Simulation summary

orthorhombic SnZn₃Sc₂ (Fmmm) by r2SCAN -> DOS at the Fermi level 0.53 per eV per atom
CuZnMo2O8 (P1) by r2SCAN shifted to the HSE06 gap -> long-wavelength index of refraction 1.93, high-frequency dielectric constant ε∞ 3.71, index of refraction at 589 nm 1.96, Δn (long-wavelength limit) 0.040, birefringence at 589 nm 0.045, Abbe value 35
Na3Si17 (Fd-3m) by HSE06 -> computed energy gap 0.0 eV; vs expt.: band gap = 0 eV (metallic, no gap)
orthorhombic UNaO₂Cl₂ (Amm2) by HSE06 -> computed energy gap 3.7 eV
RbTlBeBr4 (P21/m) by r2SCAN+rVV10 -> electron band mass 1.60 m₀
triclinic ordered AgTe₀.₅Se₀.₅ (P1) by r2SCAN+rVV10 -> silver 4d occupation number per atom 9.8, occupied Ag 4d band center relative to the Fermi level -4.12 eV, tellurium 5s occupation number per atom 1.9, occupied Te 5s band center relative to the Fermi level -11.44 eV, tellurium 5p occupation number per atom 4.3, occupied Te 5p band center relative to the Fermi level -2.96 eV
trigonal PdF₂ (P3₁21) by HSE06 -> computed min. direct gap 3.00 eV, computed Eg^SOC 2.80 eV
monoclinic RaMnAs₂O₈ (C2/m) by r2SCAN+U -> Mn-projected spin moment magnitude from a calculation with spin-orbit coupling 2.57 Bohr magnetons